DFT results

When CrBr3 (R-3) is measured, the optical gap is 1.68 eV (4.2 K, optical absorption). At the PBE0 level, rhombohedral CrBr3 in R-3 shows a computed electronic band gap of 3.61 eV.

At the r2SCAN level, ZrNb2Mo3N6 in P3m1 shows a computed electronic band gap of 0.00 eV.

According to PBE+U, a 2D slab of CuF2 has a computed electronic band gap of 3.55 eV.

Experimentally, In2O3 (bixbyite, Ia-3) has an optical gap of 3.71 eV. According to HSE06@PBE, monoclinic In2O3 in C2/m has a computed electronic band gap of 2.43 eV.

According to GLLB-SC, monoclinic W3MoS5Se3 in Pm has a computed electronic band gap of 1.45 eV.

In the lab, unstrained WMoS4 (alloy, P63/mmc) shows a band gap of 1.4 eV (photoluminescence at ambient conditions). At the rVV10 level, hexagonal WMoS4 in P-6m2 ((0001) biaxial strain, ε = +2%) shows a computed electronic band gap of 0.56 eV.

At the optB88-vdW level, orthorhombic PtAgCuAl in Pmmm shows a computed electronic band gap of 0.00 eV.

In the lab, InP (F-43m) shows a band gap of 1.3 eV (300 K). At the GW (G0W0@LDA) level, cubic InP in F-43m shows a computed electronic band gap of 1.24 eV.